Simulation summary

| formula | symmetry | system | theory | remark | volume [Å3/atom] | measured |
|---|---|---|---|---|---|---|
| InLa | Imma | - | PBEsol | - | 29 | - |
| Pd3Ti2 | C2/m | - | r²SCAN | - | 15 | Pd3Ti2 (Cmcm): volume 15.33 Å³/atom (diffraction) |
| SnGeSSe | Pmmn | at 0.5 GPa | r²SCAN | doubtful: it relaxed to a cell whose proportions differ from the given one's by over 8% | 25 | - |
| GaNiCaSr | R3m | - | PBEsol | - | 28 | - |
| CdCu2SiS2Te2 | C2 | - | LDA | - | 22 | - |
| Sr2Ru4Si2AsP | Amm2 | - | PBEsol | doubtful: it relaxed to a cell whose proportions differ from the given one's by over 8% | 18 | - |
| NiPdSr | Imma | - | SevenNet-0 (machine-learned potential) | - | 19 | - |
| AgPd3Hf2 | P4mm | - | HSE06 | - | 17 | - |
| Ta2TiC2 | Immm | - | PET-OMAD-S (machine-learned potential) | - | 12 | - |
| Fe3Co2Ni | P2/m | - | EAM (force field) | doubtful: it relaxed to a cell whose proportions differ from the given one's by over 8% | 11 | - |
| Lu2MgGeO6 | R3 | +2.4% equibiaxial strain in (0001) | SevenNet-0 (machine-learned potential) | - | 12 | - |
| NiAs-type AlAs | P63/mmc | -1.2% equibiaxial strain in (0001) | SCAN | - | 18 | unstrained AlAs (F-43m): volume 22.67 Å³/atom (diffraction) |